Computed values

crystal	symmetry	system	measured	functional	remark	result
wolframite nickel(II) tungstate	-	ε_biax = +1.5% in the (010) plane	NiWO4 (P2/c): ordered moment = 2.25 μB (for Ni, by neutron diffraction, on a single crystal)	r2SCAN+rVV10	not the ground state	maximum spin magnetic moment on a single atom 1.679 μB; strain energy 4.360 meV per atom; mean in-plane stress σ∥ (positive = tensile) 4.365 GPa
CrWF6	R-3	-	-	DFT-PBEsol	-	maximum spin magnetic moment on a single atom 2.262 μB
MoF2Cl2	No. 13	at 4.5 gigapascals	-	DFT (r2SCAN)	doubtful: differences from other cells or methods may come from unequal k-meshes, smearings or other settings	maximum spin magnetic moment on a single atom 1.173 μB
FeLuSr2O6	No. 225	-	-	DFT (r2SCAN)	not the ground state	maximum spin magnetic moment on a single atom 2.485 μB
TaV2MoSe6	R3	at 5 GPa	-	hybrid DFT (HSE06)	doubtful	maximum spin magnetic moment on a single atom 2.359 μB
thortveitite-type cobalt pyroarsenate	-	-	-	mBJ	-	maximum spin magnetic moment on a single atom 2.831 μB
BaFeSeO6	P312	-	-	PBE0	-	maximum spin magnetic moment on a single atom 1.903 μB
ZnRuBa2O6	No. 225	+1% axial strain in the [111] direction	-	hybrid DFT (HSE06)	not the ground state; doubtful: the cells may be in different spin or electronic states, so their differences needn't come from the stated change	maximum spin magnetic moment on a single atom 1.268 μB; σ (uniaxial, tension positive) 1.603 GPa
CuNiC4N4	No. 63	-	-	PBEsol+SOC	-	maximum spin magnetic moment on a single atom 0.609 μB; largest single-atom μ_orb (magnitude) 0.026 μB
sodium manganese trichloride (NaMnCl3)	No. 148	-	-	DFT (r2SCAN)	-	maximum spin magnetic moment on a single atom 4.574 μB
CuSiO3	Pmma	-3% uniaxial strain along [010]	-	LDA+U	not the ground state	maximum spin magnetic moment on a single atom 0.691 μB
Ni2TiSi2	No. 127	at the lattice parameters of MoNi2Si2	-	hybrid DFT (HSE06)	doubtful	maximum spin magnetic moment on a single atom 0.239 μB
ordered CuBr1.5Cl0.5	No. 6	at the lattice parameters of Ag2Br3Cl	-	r2SCAN+D3(BJ)	-	maximum spin magnetic moment on a single atom 0.510 μB
HgMnMg2Te4	No. 156	at the lattice parameters of Mg2CdHgTe4	-	hybrid DFT (HSE06)	-	maximum spin magnetic moment on a single atom 4.695 μB
NiIrSrBaO6	No. 216	-	-	DFT-PBEsol	-	maximum spin magnetic moment on a single atom 1.694 μB
ZnCoSr2O2Se2	No. 156	-0.5% axial strain in the [11-20] direction	-	LC-ωPBE	not the ground state	maximum spin magnetic moment on a single atom 2.571 μB
TiLaMg6	No. 123	-	-	DFT (r2SCAN)	not the ground state; doubtful: two programs disagree under PBEsol	maximum spin magnetic moment on a single atom 1.605 μB
PbCoRuO6	No. 149	at 2 gigapascals	-	HSEsol	-	maximum spin magnetic moment on a single atom 1.736 μB
MoNa2F5	No. 123	-	-	DFT (r2SCAN)	not the ground state	maximum spin magnetic moment on a single atom 1.895 μB
FeC2N2S2	No. 12	-	ordered moment = 4.95 μB (for Fe, 10 K, neutron powder diffraction)	r2SCAN+rVV10+SOC	not the ground state	maximum spin magnetic moment on a single atom 3.526 μB; largest single-atom μ_orb (magnitude) 0.026 μB
HfMnCl6	No. 148	-	-	DFT-PBEsol	doubtful: two programs disagree under PBEsol	maximum spin magnetic moment on a single atom 4.403 μB
CoZn2MnSe4	No. 111	+1.5% axial strain in the [001] direction	-	DFT (r2SCAN)	-	maximum spin magnetic moment on a single atom 4.292 μB; strain energy 0.755 meV per atom; σ (uniaxial, tension positive) 0.698 GPa
CoNaF6	No. 148	at the lattice parameters of NaIrF6	-	hybrid DFT (HSE06)	-	maximum spin magnetic moment on a single atom 1.708 μB
GdSiO	No. 12	-2% axial strain in the [11-20] direction	-	hybrid DFT (HSE06)	-	maximum spin magnetic moment on a single atom 6.929 μB; strain energy 3.910 meV per atom; σ (uniaxial, tension positive) -3.529 GPa
CoSi2N2S2	No. 12	at 2 gigapascals	-	rev-vdW-DF2	-	maximum spin magnetic moment on a single atom 0.943 μB
MoN2F4	No. 2	at 4 gigapascals	-	hybrid DFT (HSE06)	-	maximum spin magnetic moment on a single atom 1.215 μB
ordered MnS0.75Te0.25	No. 8	at the lattice parameters of Cd4S3Te	-	HSE12s	-	maximum spin magnetic moment on a single atom 4.734 μB
InMnAgTe3	No. 1	ε_biax = +3% in the (100) plane	-	WC	-	maximum spin magnetic moment on a single atom 4.204 μB
MoCs2F5	No. 123	ε_biax = -0.75% in the (001) plane	-	r2SCANh	not the ground state	maximum spin magnetic moment on a single atom 2.574 μB
BaMnSO	P21/m	-	-	r2SCAN+rVV10	-	maximum spin magnetic moment on a single atom 3.912 μB
VNa3H6	No. 148	-	-	hybrid DFT (HSE06)	-	maximum spin magnetic moment on a single atom 1.398 μB
Al2MnTe4	No. 121	-	-	DFT (LDA)	-	maximum spin magnetic moment on a single atom 4.038 μB